TiAlCu2 (P4mm) | MACE-MPA-0 (machine-learned potential) | elastic constant C44 96.68 GPa | Poisson's ratio (Hill average) 0.322 | longitudinal speed of sound in a polycrystal 5.704 km/s | transverse speed of sound in a polycrystal 2.925 km/s | elastic Debye temperature 405.2 K
WSiC2 (R3m) | DFT-r2SCAN | lattice constant a 3.100 Å | lattice constant c 16.75 Å | density 8.432 g/cm³ | mean distance to the nearest neighbour 1.930 Å
CuMgPdSn (F-43m) | DFT (LDA) | elastic constant C44 66.29 GPa | Poisson's ratio (Hill average) 0.380
Pd (Fm-3m), +2.25% biaxial strain in the (001) plane, other dimensions held | DFT-PBEsol | phonon-limited resistivity at 300 K 10 μΩ cm; vs experiment: unstrained Pd (Fm-3m): resistivity = 10.8 μΩ cm (293 K)
ordered CdTe0.25Se0.75 (P-43m) | bond-order (force field) | volume 29 Å³ per atom
cristobalite-type BPO4 | MACE-MPA-0 (machine-learned potential) | volume 11 Å³ per atom; vs experiment: volume = 10.38 Å³/atom (diffraction)
hcp Ti | DFT-PBEsol | volume 17 Å³ per atom; vs experiment: volume = 17.66 Å³/atom (diffraction)
ordered Sc0.5Al0.5N (R3m) | DFT-PBE | theoretical smallest direct gap 3.195 eV
BN (F-43m), -1% biaxial strain in the (001) plane | DFT-PBEsol | Poisson's ratio (Hill average) 0.130 | longitudinal speed of sound in a polycrystal 16.25 km/s | transverse speed of sound in a polycrystal 10.60 km/s | elastic Debye temperature 1927 K; vs experiment: unstrained BN (cubic, F-43m): Poisson's ratio = 0.15; unstrained BN (cubic, zinc blende, F-43m): Debye temperature = 1730 K; unstrained BN (zinc blende, F-43m): longitudinal speed of sound = 16000 m/s (orientational average, inelastic X-ray scattering), transverse speed of sound = 11200 m/s (orientational average, inelastic X-ray scattering)
ScYGaN3 (P3m1), on the lattice of ScInGaN3 | DFT-PBEsol | mean distance to the nearest neighbour 2.199 Å | mean distance from the Y site to its 6 nearest neighbours 2.313 Å
Tl (P6_3/mmc) | AM05 (remark: without LO-TO splitting) | highest zone-center phonon 86 cm⁻¹
rhombohedral GeTe, -1% biaxial strain in the (0001) plane | DFT-PBEsol | bulk modulus 46 GPa; vs experiment: unstrained GeTe (R3m): bulk modulus = 36.7 GPa (resonant ultrasound spectroscopy at room temperature)
ordered W0.5Mo0.5N (P-6m2) | DFT-PBEsol | volume 10 Å³ per atom
KNa2CuO2 (I4mm) | GLLB-SC (remark: doubtful) | hole mass (harmonic mean over directions) 3.126 m_e
gamma-CuBr, at 2 GPa | GFN1-xTB (tight binding) | theoretical band gap 2.2 eV; vs experiment: CuBr (zincblende, F-43m) at ambient pressure: band gap = 2.99 eV
CoB (Pnma) | WC (remark: doubtful: the average over energy may be far from the value at the Fermi level itself, and can even change the other way) | density of states within about 0.2 eV of the Fermi level 0.192 states/eV per atom
half-Heusler ScNiSb (F-43m), +1% biaxial strain in the (111) plane | PET-OMat-S (machine-learned potential) | volume 19 Å³ per atom
zinc-blende InP (F-43m) | GW (G0W0 from PBE) | theoretical band gap 1.1 eV; vs experiment: band gap = 1.35 eV (cubic (-43m))
β-Sn, -1% biaxial strain in the (001) plane | PBE+D3(BJ) | volume 27 Å³ per atom; vs experiment: unstrained Sn (I41/amd): volume = 27.05 Å³/atom (diffraction)
PtRu3 (P-6m2) | DFT (LDA) | volume 14 Å³ per atom
bulk Janus 2H-MoSSe, +1% biaxial strain in the (0001) plane | rev-vdW-DF2 | strain normal to the (0001) plane -0.421 %
LaAgPb2 (P4/nmm) | optB88-vdW | lowest optical phonon at the zone centre (negative if imaginary) 25.25 cm⁻¹
A15 Nb3Ir | DFT-PBE | density of states within about 0.2 eV of the Fermi level 0.675 states/eV per atom
CaMg2Sb2 (P-3m1), at 3 GPa | DFT (LDA) | electron effective mass 0.29 electron masses